DFT results

| formula | symmetry | case | theory | remark | result | experimental value |
|---|---|---|---|---|---|---|
| Zn₂PBr | - | 2D sheet, +1.5% uniaxial strain along a shortest lattice vector | revPBE+SOC | doubtful | E_vac − E_VBM 4.09 eV | - |
| vanadium nickel telluride VNi₃Te₈ | - | 2D sheet, +1.5% biaxial strain in its plane | r²SCAN | - | DOS near EF (about ±0.2 eV) 0.464 states/eV per atom; degree of spin polarisation around EF 28.04 %; maximum spin magnetic moment on a single atom 1.676 μB | - |
| aluminium monoselenide (AlSe) | C2/m | - | PET-OMat-S+D3(BJ) (machine-learned potential) | without LO-TO splitting | highest-frequency Γ mode without LO–TO splitting 459 cm⁻¹ | - |
| MoAs2 | C2/m | +1.8% shear strain between [001] and [010] | PBE | - | DOS near EF (about ±0.2 eV) 0.357 states/eV per atom | - |
| cadmium mercury sulfide Cd₇HgS₈ | Cm | - | SevenNet-0 (machine-learned potential) | - | formation energy from the elements -0.57 eV/atom | - |
| ilmenite CdSnO3 | R-3 | - | PBE | - | calculated Eg^dir 1.049 eV | band gap = 3.07 eV (ilmenite) |
| Ru5Pt3Ag2 | Cmmm | +1.5% uniaxial strain along [100] | PBE | - | magnetization M 0.13 Bohr magnetons per atom | - |
| LiSbTe₂ | R3̄m | - | PBEsol | - | average electron effective mass 0.15 m0 | - |
| copper gallium aluminum oxide Cu₂GaAlO₄ | P3̄m1 | +0.5% uniaxial strain along [11-20] | PBEsol | - | average Poisson strain -0.097 % | - |
| tin silicide Sn₃Si₅ | Cmm2 | -1% uniaxial strain along [100] | PBEsol | - | strain energy per atom 0.901 meV atom⁻¹; uniaxial tensile stress (negative in compression) -0.997 GPa | - |
| Hf₂S₃Se | P3m1 | - | PBE+D3(BJ) | - | average electron effective mass 0.57 m0 | - |
| Co2Ni3Si10 | I4/mmm | - | BLYP | - | volume per atom 13.8 Å³/atom | - |
| gold copper chloride AuCu₅Cl₆ | R3 | - | PBEsol+D3 | - | calculated Eg^dir 0.164 eV | - |
| barium titanium oxide Ba₃TiO₅ | I4/mcm | +1% biaxial strain in the (110) plane | WC | - | calculated Eg^dir 2.683 eV | - |
| tin lead germanide SnPbGe₂ | R3m | - | PW91 | doubtful: it includes the strain energy of another functional's geometry | formation energy from the elements 0.16 eV/atom | - |
| barium aluminum hafnium oxide BaAl₂HfO₆ | P4/mmm | - | MS2 | doubtful: it includes the strain energy of another functional's geometry | formation energy from the elements -2.90 eV/atom | - |
| titanium vanadium nitride TiVN₂ | Pmm2 | +2% biaxial strain in the (010) plane | LDA | - | volume per atom 9.0 Å³/atom | - |
| Bi₃Te₂Se | P3̄m1 | - | PET-OMat-S+D3(BJ) (machine-learned potential) | - | lowest optical-branch frequency at the BZ center (negative for an imaginary mode) 19.51 cm⁻¹ | - |
| Si₄GeSn₃ | Cm | +2% uniaxial strain along [100] | vdW-DF-cx | - | DOS near EF (about ±0.2 eV) 0.032 states/eV per atom | - |
| HfN | P63/mmc | +1% biaxial strain in the (0001) plane, other dimensions held | PBE | - | density of states at the Fermi level 0.280 states/eV per atom; strain energy per atom 4.544 meV atom⁻¹; average of the two in-plane principal stresses (tension taken as positive) 6.421 GPa | - |
| hafnium tungsten oxide HfWO₅ | I4mm | - | LDA | doubtful: it includes the strain energy of another functional's geometry | formation energy from the elements -2.85 eV/atom | - |
| tetragonal SrZrO3 | I4/mcm | - | SevenNet-0+D3(BJ) (machine-learned potential) | - | volume per atom 14.1 Å³/atom | SrZrO3 (Pnma): volume = 13.79 Å³/atom (diffraction) |
| Hg₃S₂Se | P3m1 | at 6 GPa | PBE | - | volume change -9.453 % | - |
| AuCuPb₄Sn₄ intermetallic | C2 | - | PBE | - | shortest bond length from Sn to its first coordination sphere 2.750 Å; distance from Sn to its farthest first-shell neighbor 3.472 Å | - |